Simulation summary

According to r2SCAN, PtPdF6 [R-3, #148] has a largest atomic moment of 1.39 μB, a magnetisation of 0.22 T and a lead of parallel spins over the best other order of 5 meV per magnetic atom. Experimentally, PtPdF6 (R-3) has a saturation moment per atom of 0.212 μB (LiSbF6 type, 4.2 K, magnetization vs 1/H). At the r2SCAN level, Cs2GeI6 [Fm-3m, #225] shows a formation energy of -0.93 eV/atom. According to r2SCAN, K2Os3O8 [C2/m] has a volume of 14.5 Å³/atom. According to r2SCAN, Ag4Mn [P-3m1, #164] has a volume of 17.0 Å³/atom. According to r2SCAN, NaCa2Al6 [I41/amd] has a formation energy of -0.24 eV/atom. According to RPBE, Li5MnN4 [Pmmn] (compare: mixture) has a band gap in RPBE of 0.98 eV. According to r²SCAN+U+rVV10, FeLiPO4 [P4/n, #85] has a largest atomic moment of 3.45 μB, a magnetisation of 0.00 T and a lead of parallel spins over the best other order of -4 meV per magnetic atom. In experiments on FeLiPO4 (olivine, orthorhombic, Pnma), the ordered moment is 4.09 μB (for Fe, quoted from earlier work). In experiments on FeLiPO4 (orthorhombic olivine, Pnma), the saturation moment per atom is 0.6286 μB (single crystal, in a saturating field, 5 K, pulsed-field magnetization). According to PBE, Os2TbSiB [I4mm, #107] has a volume of 15.2 Å³/atom. According to PBE, 2H-SiC [P63mc] has a net magnetic moment of 0.00 μB/atom. At the PBE level, BaCoBeAs2 [I-4m2] shows a volume of 19.7 Å³/atom. At the r2SCAN level, CuCl [P-3] shows a volume of 20.4 Å³/atom. As measured, CuCl (P63mc) has a volume of 21.25 Å³/atom (diffraction). At the PBEsol level, HgPt4Tm [F-43m, #216] shows a formation energy of -0.74 eV/atom.